Calculated properties

trigonal WPdTe3Se (No. 156)
functional: HSE12s
calculated bandgap energy: 0.0 eV

Hf2CrMn (Fm-3m), -3% uniaxial strain along [111], other dimensions held
functional: DFT (LDA)
calculated bandgap energy: 0.0 eV

rhombohedral CuCAsS (No. 160)
functional: MS2
calculated bandgap energy: 0.2 eV

rhombohedral Rh2CoPtAl4 (No. 166), (0001) biaxial strain, ε = -1%
functional: hybrid DFT (HSE06)
calculated bandgap energy: 0.0 eV

Hf2GaN (R3m), on the lattice of Hf2AlN
functional: DFT (PBEsol)
calculated bandgap energy: 0.0 eV

tetragonal europium diselenide (EuSe2) (No. 139)
functional: OFR2
calculated bandgap energy: 0.0 eV

Sr2Cu2ZnO2Se2 (I4/mmm)
functional: hybrid DFT (HSE06)
calculated bandgap energy: 2.1 eV
lab value: band gap = 2.2 eV

trigonal Sn4GeS4Se6 (No. 156), [0001] axis strained uniaxially by +3.6%
functional: DFT (r2SCAN)
remark: doubtful: the gap is so narrow that the bands may be crossed or inverted
calculated bandgap energy: 0.1 eV

hexagonal BaNbO3 (No. 194)
functional: hybrid DFT (HSE06)
calculated bandgap energy: 0.0 eV

orthorhombic Zr2IrSi2 (No. 71)
functional: DFT (PBEsol)
calculated bandgap energy: 0.0 eV

tetragonal K2NaGeOF5 (No. 107), (110) biaxial strain, ε = +2.25%
functional: QSGW
calculated bandgap energy: 8.6 eV

monoclinic Sr2LuSbO6 (No. 12)
functional: HSEsol
calculated bandgap energy: 5.3 eV

orthorhombic CdHgSSe (No. 46), +3% biaxial strain in (001), no Poisson relaxation
functional: B3LYP
calculated bandgap energy: 1.0 eV

monoclinic C2H6Br2SSe (No. 14)
functional: DD-r2SCANH
calculated bandgap energy: 4.3 eV

YLuSb (P4/nmm)
functional: DFT (PBEsol)
calculated bandgap energy: 0.0 eV

rhombohedral SnGeTe2 (No. 166)
functional: hybrid DFT (HSE06)
calculated bandgap energy: 0.3 eV